Computed values

Formula, Symmetry, Case, Theory, Atomic volume [A^3/atom], expt.
LaIrCu, Imma, -, r²SCAN+rVV10, 18.1, -
AlIn2GaO6, P-6m2, -, vdW-DF3-opt1, 11.3, -
SrNiF6, R-3m, at 16 GPa, r2SCAN, 10.4, SrNiF6 (R-3m) at ambient pressure: volume 12.02 Å³/atom (diffraction)
tantalum diboride (TaB2), Pmmn, -, r²SCAN+SOC, 10.4, TaB2 (P6/mmm): volume 8.98 Å³/atom (diffraction)
coesite (silicon(IV) oxide), -, -1% biaxial strain in the (010) plane, r2SCAN, 11.3, unstrained SiO2 (C2/c): volume 11.39 Å³/atom (diffraction)
LaInTe2, R3m, -, LDA, 34.7, -
CsGeFBr2, P21/m, -, PET-MAD-S 1.6+D3(BJ) (machine-learned potential), 29.1, -
K2ScH5, P4/mmm, -, vdW-DF3-opt1, 18.7, -
NiCoGe4, Cmmm, -, r2SCAN, 16.8, -
LiTiRhPb, F-43m, +1% uniaxial strain along [001], r2SCAN, 16.1, -
Rb2CdF6, Fm-3m, -, r2SCAN, 17.6, -
InGa4AlSb6, P3m1, -, HSE06, 30.0, -